First-principles data

beta-cadmium oxalate (010); r2SCAN+rVV10; surface energy σ: 0.52 J/m²
monoclinic In4Te3Se (P2/c); Boltzmann equation in r2SCAN+rVV10; average phonon linewidth-to-frequency ratio at room temperature from the Boltzmann transport equation with r2SCAN: 4.60 %
Pd2Au2Al (I4/mmm); DFT (r2SCAN); formation enthalpy: -0.51 eV/atom
trigonal Y3SnSe2 (P-3m1); DFT (r2SCAN); calculated Eg: 0.00 eV
tetragonal Hf3P (111) (P42/n); DFT (r2SCAN); surface energy σ: 2.03 J/m²
orthorhombic BaMn2O4 (Pbcn); hybrid DFT (HSE06); calculated minimum vertical gap between the valence and conduction bands: 4.09 eV; calculated band gap in the presence of spin-orbit coupling: 4.02 eV
1T-titanium diselenide; optB86b-vdW; magnetic moment: 0.00 μ_B/atom
KSrCu2Te4 (I4mm); r2SCAN+rVV10, for the best-conducting or the mean polarisation; ħω_p of the lowest plasmon (most conductive polarisation or polarisation average): 2.26 eV
orthorhombic YPd2Ga (Pnma); DFT (r2SCAN); frequency of the highest optical mode at q = 0 neglecting LO–TO splitting: 240 cm^-1; wavenumber of the softest optical phonon: 42 cm^-1; vibrational frequency of yttrium moving in phase with its own copies: 129.1 cm^-1
monoclinic Co8Pt3 (C2/m); r2SCAN+rVV10; G-modulus: 89 GPa; modulus of elasticity: 237 GPa
Rb4ZrTe4 (P42/nmc); hybrid DFT (HSE06); BTE-calculated κ_latt in the direction of easiest heat flow at room temperature (DFT-HSE06): 0.35 W m-1 K-1
orthorhombic CaLaGe2 (001) (Amm2); DFT (r2SCAN); surface energy σ: 0.63 J/m²
monoclinic Hf2ZrN4 (C2/m); hybrid DFT (HSE06); calculated minimum vertical gap between the valence and conduction bands: 1.86 eV
orthorhombic La3Al2 (Imm2); DFT (r2SCAN); B0: 47 GPa
Ni2Mn3O8 (C2/m), temperature: 300, mass of: Mn, mass: 72.6; Boltzmann equation in r2SCAN+U, with Mn's mass set to 72.6 (remark: without scattering by spins); r2SCAN+U phonon thermal conductivity in the b direction at room temperature from the Boltzmann transport equation with one element's atomic mass changed: 33.46 W m-1 K-1; c-axis lattice thermal conductivity at room temperature from the Boltzmann transport equation in r2SCAN+U with the atomic mass of one element modified: 33.37 W m-1 K-1
B2 ScIr (Pm-3m); DFT (r2SCAN); formation enthalpy: -1.12 eV/atom [measured: formation enthalpy = -180 kJ/mol (give or take 0.031, by direct synthesis calorimetry)]